First-principles data

Calculations on K2Si2O5 (I41/a) with MACE-MPA-0 (machine-learned potential) (remark: without LO-TO splitting) yield a maximum zone-center phonon frequency (no LO-TO splitting) of 1095 cm⁻¹.
With MACE-MPA-0 (machine-learned potential), we obtain for Sc2TiBiO6 (R3) (remark: without LO-TO splitting) a maximum zone-center phonon frequency (no LO-TO splitting) of 563 cm⁻¹.
Calculations on Ga3As2Sb (P3m1) with GGA-PBEsol (remark: without LO-TO splitting) yield a maximum zone-center phonon frequency (no LO-TO splitting) of 256 cm⁻¹.
With GGA-PBEsol, we obtain for Sn3Si5 (P-43m) (remark: without LO-TO splitting) a maximum zone-center phonon frequency (no LO-TO splitting) of 424 cm⁻¹.
Calculations on galena (PbS) (Fm-3m) (+2.4% shear strain between [001] and [110]) with GGA-PBE (remark: without LO-TO splitting) yield a maximum zone-center phonon frequency (no LO-TO splitting) of 53 cm⁻¹. As measured, unstrained PbS (Fm-3m) has a highest zone-centre phonon of 65.04 cm⁻¹ (300 K, zone-centre TO phonon).
Calculations on AlB2-type YB2 (P6/mmm) (-3% uniaxial strain along [11-20]) with PET-MAD-S 1.6 (machine-learned potential) (remark: without LO-TO splitting) yield a maximum zone-center phonon frequency (no LO-TO splitting) of 652 cm⁻¹.
Calculations on BaCd2P2 (P-3m1) with r²SCAN (remark: without LO-TO splitting) yield a maximum zone-center phonon frequency (no LO-TO splitting) of 258 cm⁻¹. As measured, it has a highest zone-centre phonon of 262 cm⁻¹ (powder, Raman).
Calculations on B19′ NiTi (biaxially strained by -4.5% in the (010) plane) with r²SCAN (remark: without LO-TO splitting) yield a maximum zone-center phonon frequency (no LO-TO splitting) of 281 cm⁻¹.
Calculations on Ga3InP3Sb (Pmm2) with GFN1-xTB (tight binding) (remark: without LO-TO splitting) yield a maximum zone-center phonon frequency (no LO-TO splitting) of 349 cm⁻¹.
With SevenNet-0 (machine-learned potential), we obtain for Sr2LaTaO6 (P4/mmm) (remark: without LO-TO splitting) a maximum zone-center phonon frequency (no LO-TO splitting) of 792 cm⁻¹.
Calculations on AgAuCl2 (R-3m) with GGA-PBEsol (remark: without LO-TO splitting) yield a maximum zone-center phonon frequency (no LO-TO splitting) of 192 cm⁻¹.
Calculations on Li4AuCuSb2 (R3m) (+3% biaxial strain in the (0001) plane) with PET-OMat-S (machine-learned potential) (remark: without LO-TO splitting) yield a maximum zone-center phonon frequency (no LO-TO splitting) of 367 cm⁻¹.
Calculations on CsNaTa2O6 (P4/mmm) with GGA-PBE (remark: without LO-TO splitting) yield a maximum zone-center phonon frequency (no LO-TO splitting) of 813 cm⁻¹.
With MACE-MPA-0 (machine-learned potential), we obtain for CoZrP2 (P4/nmm) (+1% uniaxial deformation along [001]) (remark: without LO-TO splitting) a maximum zone-center phonon frequency (no LO-TO splitting) of 360 cm⁻¹.
With GGA-PBEsol, we obtain for SnGeSi14 (P-42m) (remark: without LO-TO splitting) a maximum zone-center phonon frequency (no LO-TO splitting) of 492 cm⁻¹.
With GGA-PBE, we obtain for B2 ZrRu (Pm-3m) (remark: without LO-TO splitting) a maximum zone-center phonon frequency (no LO-TO splitting) of 181 cm⁻¹.
Calculations on TiAl (P-6m2) with PET-OMat-S (machine-learned potential) (remark: without LO-TO splitting) yield a maximum zone-center phonon frequency (no LO-TO splitting) of 349 cm⁻¹.
With SevenNet-0+D3(BJ) (machine-learned potential), we obtain for KNa4AgSb2 (R-3m) (remark: without LO-TO splitting) a maximum zone-center phonon frequency (no LO-TO splitting) of 204 cm⁻¹.
Calculations on tetragonal PbTiO3 (P4mm) (+1.6% uniaxial deformation along [110]) with GGA-PBE (remark: doubtful: it relaxed to a cell whose proportions differ from the given one's by over 8%; without LO-TO splitting) yield a maximum zone-center phonon frequency (no LO-TO splitting) of 738 cm⁻¹. When unstrained PbTiO3 (tetragonal, P4mm) is measured, the highest zone-centre phonon is 794 cm⁻¹ (single crystal, A1(LO3) mode, Raman).
Calculations on C15 HfNi2 (Fd-3m) with PET-MAD-S 1.6 (machine-learned potential) (remark: without LO-TO splitting) yield a maximum zone-center phonon frequency (no LO-TO splitting) of 340 cm⁻¹.
Calculations on CsBa2PI2 (P-6m2) (sheared by +2.25% between the [0001] and [11-20] axes) with DFT-LDA (remark: without LO-TO splitting) yield a maximum zone-center phonon frequency (no LO-TO splitting) of 229 cm⁻¹.
With MACE-MPA-0 (machine-learned potential), we obtain for AlGa2N2As (I-4m2) (remark: doubtful: it relaxed to a cell whose proportions differ from the given one's by over 8%; without LO-TO splitting) a maximum zone-center phonon frequency (no LO-TO splitting) of 466 cm⁻¹.
With GGA-PBEsol, we obtain for ScAu2 (I4/mmm) (remark: without LO-TO splitting) a maximum zone-center phonon frequency (no LO-TO splitting) of 219 cm⁻¹.
Calculations on Co3PdMn3 (R3) with PET-OMat-S (machine-learned potential) (remark: without LO-TO splitting) yield a maximum zone-center phonon frequency (no LO-TO splitting) of 241 cm⁻¹.
With PET-OMAD-S (machine-learned potential), we obtain for Li4Tl3GaSe8 (R3m) (remark: without LO-TO splitting) a maximum zone-center phonon frequency (no LO-TO splitting) of 408 cm⁻¹.
Calculations on NbMo5N6 (P-3m1) with PET-OMat-S (machine-learned potential) (remark: without LO-TO splitting) yield a maximum zone-center phonon frequency (no LO-TO splitting) of 555 cm⁻¹.
With PET-MAD-S 1.6+D3(BJ) (machine-learned potential), we obtain for cubic BaZrO3 (under biaxial strain of +2.4% in the (110) plane, other dimensions fixed) (remark: without LO-TO splitting) a maximum zone-center phonon frequency (no LO-TO splitting) of 453 cm⁻¹. In experiments on unstrained BaZrO3 (cubic perovskite, Pm-3m), the highest zone-centre phonon is 516 cm⁻¹ (single crystal, infrared reflectivity with Kramers-Kronig analysis).
With MACE-MPA-0 (machine-learned potential), we obtain for MnCo2NiB4 (Pm) (remark: without LO-TO splitting) a maximum zone-center phonon frequency (no LO-TO splitting) of 709 cm⁻¹.
Calculations on InAl4Sb5 (Cm) with SevenNet-l3i5 (machine-learned potential) (remark: without LO-TO splitting) yield a maximum zone-center phonon frequency (no LO-TO splitting) of 275 cm⁻¹.
With DFT-LDA, we obtain for In3P2As (I-4m2) (remark: without LO-TO splitting) a maximum zone-center phonon frequency (no LO-TO splitting) of 322 cm⁻¹.
With PET-OMat-S (machine-learned potential), we obtain for Mg4GeSiO8 (P3m1) (remark: without LO-TO splitting) a maximum zone-center phonon frequency (no LO-TO splitting) of 912 cm⁻¹.
Calculations on AuO2 (Fm-3m) with MACE-MPA-0 (machine-learned potential) (remark: without LO-TO splitting) yield a maximum zone-center phonon frequency (no LO-TO splitting) of 389 cm⁻¹.